First-principles data

WMoSi (space group No. 156) by DFT (PBE) -> calculated band gap 0.00 eV
Li2PbGeSe4 (space group No. 82) by PBE+D3(BJ) -> directional harmonic mean hole mass ⟨1/m_h*⟩⁻¹ 0.750 m0
Bi2O2BrI (space group No. 99) by PBE+D3 -> bulk modulus B_0 39 GPa
rock-salt CdS (space group Fm-3m) by PBE+D3(BJ) -> atomic volume 19.8 A^3/atom [observed: CdS (F-43m): volume = 24.81 Å³/atom (diffraction)]
ScGa2Al2N5 (space group No. 160) by DFT (PBE) -> calculated minimum direct band gap 2.646 eV
Ba2FeMoSe6 (space group I4/m), at 4.5 GPa by DFT-LDA (remark: doubtful) -> magnetic moment 0.18 μB/atom
SnZrS4 (space group No. 156) by PET-OMat-S+D3(BJ) (machine-learned potential) -> atomic volume 22.4 A^3/atom
GeSc2Se2Te2 (space group No. 1) by DFT (PBEsol) -> atomic volume 25.3 A^3/atom
HfTiV2O8 (space group C222) by DFT (r2SCAN) (remark: doubtful: it includes the strain energy of another functional's geometry) -> formation energy per atom -3.01 eV/atom
In2PAs (space group P-4m2) by hybrid DFT (HSE06) -> calculated minimum direct band gap 0.424 eV
defect chalcopyrite cadmium selenogallate by HSE06@PBE -> calculated minimum direct band gap 2.256 eV [observed: smallest direct gap = 2.43 eV (optical absorption)]
CoNiSi2 (space group Pmm2), +1.5% shear strain between [001] and [010] by DFT (r2SCAN) -> magnetic moment 0.11 μB/atom